## gallium(III) antimonide (GaSb) (space group No. 205)
PET-OMAD-S (machine-learned potential) results
remark: without LO-TO splitting
top zone-centre optical mode: 199 cm-1
observed: GaSb (zinc blende, F-43m): highest zone-centre phonon 225.6 cm⁻¹ (Raman scattering)

## cubic zinc telluride, ε<sub>biax</sub> = +1% in the (001) plane
DFT (PBE) results
remark: without LO-TO splitting
top zone-centre optical mode: 165 cm-1
observed: unstrained ZnTe (zinc blende, F-43m): highest zone-centre phonon 177 cm⁻¹ (single crystal, 300 K, off-resonance Raman)

## RhCo<sub>3</sub>Ni<sub>4</sub>Al<sub>8</sub> (space group No. 123)
DFT (LDA) results
remark: without LO-TO splitting
top zone-centre optical mode: 405 cm-1

## Li2AgAl (space group F-43m)
DFT (PBEsol) results
remark: without LO-TO splitting
top zone-centre optical mode: 406 cm-1

## SrZnF<sub>4</sub> (space group No. 36)
PET-MAD-S 1.6 (machine-learned potential) results
remark: without LO-TO splitting
top zone-centre optical mode: 487 cm-1

## marcasite-type iron diphosphide, ε<sub>biax</sub> = +3% in the (001) plane
MACE-MPA-0 (machine-learned potential) results
remark: without LO-TO splitting
top zone-centre optical mode: 379 cm-1

## Li3LaPBi (space group P3m1)
SevenNet-0 (machine-learned potential) results
remark: without LO-TO splitting
top zone-centre optical mode: 352 cm-1

## CdHg<sub>2</sub>Zn<sub>2</sub>S<sub>5</sub> (space group No. 44)
PET-MAD-S 1.6 (machine-learned potential) results
remark: without LO-TO splitting
top zone-centre optical mode: 313 cm-1

## LiC (space group No. 71), ε<sub>biax</sub> = +4.5% in the (001) plane
MACE-MPA-0 (machine-learned potential) results
remark: without LO-TO splitting
top zone-centre optical mode: 1763 cm-1
observed: unstrained LiC (Immm): highest zone-centre phonon 1872 cm⁻¹ (powder, Raman at room temperature)

## SC16 gallium monoarsenide, under 1 GPa pressure
PET-OMat-S (machine-learned potential) results
remark: without LO-TO splitting
top zone-centre optical mode: 240 cm-1
observed: GaAs (F-43m) at ambient pressure: highest zone-centre phonon 268.2 cm⁻¹ (far-infrared ellipsometry)

## InGa<sub>6</sub>Sb<sub>7</sub> (space group No. 160)
PET-OMAD-S (machine-learned potential) results
remark: without LO-TO splitting
top zone-centre optical mode: 215 cm-1

## HfSSe (space group No. 10), +1% strain applied along the [001] axis
PET-OMat-S+D3(BJ) (machine-learned potential) results
remark: without LO-TO splitting
top zone-centre optical mode: 314 cm-1

## PbZnSe<sub>2</sub> (space group No. 166)
PET-OMAD-S (machine-learned potential) results
remark: without LO-TO splitting
top zone-centre optical mode: 160 cm-1

## Na<sub>3</sub>Au (space group No. 225)
DFT (PBEsol) results
remark: doubtful; without LO-TO splitting
top zone-centre optical mode: 171 cm-1

## SiGe (space group Ama2)
PET-MAD-S 1.6 (machine-learned potential) results
remark: without LO-TO splitting
top zone-centre optical mode: 474 cm-1
observed: Si0.5Ge0.5 (diamond-type random alloy, Fd-3m): highest zone-centre phonon 490 cm⁻¹ (film, 300 K, Raman scattering)

## Ti<sub>2</sub>SiGe (space group No. 187), ε<sub>biax</sub> = -2.4% in the (0001) plane
DFT (PBEsol) results
remark: without LO-TO splitting
top zone-centre optical mode: 421 cm-1

## AgCuCr<sub>2</sub>Se<sub>4</sub> (space group No. 8)
MACE-MPA-0 (machine-learned potential) results
remark: without LO-TO splitting
top zone-centre optical mode: 256 cm-1

## GeSb<sub>2</sub>Se<sub>2</sub>Te<sub>2</sub> (space group No. 44)
SevenNet-l3i5 (machine-learned potential) results
remark: without LO-TO splitting
top zone-centre optical mode: 182 cm-1

## NbW (space group No. 65), +0.75% strain applied along the [010] axis
PET-OMat-S (machine-learned potential) results
remark: without LO-TO splitting
top zone-centre optical mode: 218 cm-1

## WV<sub>7</sub>N<sub>8</sub> (space group No. 164)
PET-OMat-S (machine-learned potential) results
remark: without LO-TO splitting
top zone-centre optical mode: 683 cm-1

## magnesium zirconium trioxide (MgZrO<sub>3</sub>) (space group No. 38)
SevenNet-l3i5 (machine-learned potential) results
remark: without LO-TO splitting
top zone-centre optical mode: 674 cm-1

## Mn7Co (space group Im-3m)
PET-OMat-S (machine-learned potential) results
remark: without LO-TO splitting
top zone-centre optical mode: 288 cm-1

## InGaO<sub>3</sub> (space group No. 8)
DFT (PBE) results
remark: without LO-TO splitting
top zone-centre optical mode: 703 cm-1

## TiZrVSi<sub>6</sub> (space group No. 3)
PET-OMat-S (machine-learned potential) results
remark: without LO-TO splitting
top zone-centre optical mode: 395 cm-1

## beta-tin(II) selenide (space group No. 63), ε<sub>biax</sub> = +1.6% in the (010) plane
r2SCAN+rVV10 results
remark: without LO-TO splitting
top zone-centre optical mode: 176 cm-1

## LaAu<sub>3</sub>Al<sub>7</sub> (space group No. 167)
MACE-MPA-0 (machine-learned potential) results
remark: without LO-TO splitting
top zone-centre optical mode: 327 cm-1

## Sr4Te3Se (space group Pm-3m)
DFT (PBEsol) results
remark: without LO-TO splitting
top zone-centre optical mode: 141 cm-1

## In<sub>3</sub>Sb<sub>3</sub>SeTe<sub>8</sub> (space group No. 8)
PET-OMat-S+D3(BJ) (machine-learned potential) results
remark: without LO-TO splitting
top zone-centre optical mode: 164 cm-1

## HfNbN<sub>2</sub> (space group No. 164)
SevenNet-0 (machine-learned potential) results
remark: without LO-TO splitting
top zone-centre optical mode: 590 cm-1

## Al<sub>2</sub>PSb (space group No. 160), in the Al<sub>2</sub>PAs lattice
DFT (PBE) results
remark: without LO-TO splitting
top zone-centre optical mode: 475 cm-1

## YCd4SbO4 (space group P4/mmm)
DFT (PBE) results
remark: without LO-TO splitting
top zone-centre optical mode: 450 cm-1

## SnSiGe<sub>2</sub> (space group No. 122), +2% strain applied along the [001] axis
DFT (PBE) results
remark: without LO-TO splitting
top zone-centre optical mode: 365 cm-1